Computed values

At the vdW-DF3-opt2 level, monoclinic HfZrSe₂Te₂ (space group P2/m) shows a near-Fermi-level density of states (DOS, window half-width ≈ 0.2 eV) of 0.165 states/eV per atom.

At the LDA level, HfAl2Mn3 (space group P4/mmm) shows a near-Fermi-level density of states (DOS, window half-width ≈ 0.2 eV) of 1.292 states/eV per atom, a spin polarisation near the Fermi level of -49.73 % and a maximum site-projected spin moment of 2.128 Bohr magnetons.

According to HSE06, TaB2 (space group Pmmn) has a near-Fermi-level density of states (DOS, window half-width ≈ 0.2 eV) of 0.335 states/eV per atom, a modulus of rigidity (Hill average) of 166.4 GPa, a Young's modulus E in the Hill approximation of 412.6 GPa, a Hill-averaged Poisson ratio of 0.240, a polycrystalline P-wave velocity of 6.718 km s⁻¹ and a speed of sound (shear waves, polycrystal) of 3.930 km s⁻¹. Experimentally, TaB2 (P6/mmm) has a shear modulus of 228 GPa (powder) and a Young's modulus of 550 GPa.

According to HSE06, orthorhombic Sn₂AgNi₂Pd (space group Cmmm) ((100) in-plane biaxial strain of +2.4%) has a near-Fermi-level density of states (DOS, window half-width ≈ 0.2 eV) of 0.404 states/eV per atom, a ΔE vs. the undeformed cell of 8.097 meV atom⁻¹ and an average in-plane stress (σxx + σyy)/2 (tensile > 0) of 3.071 GPa.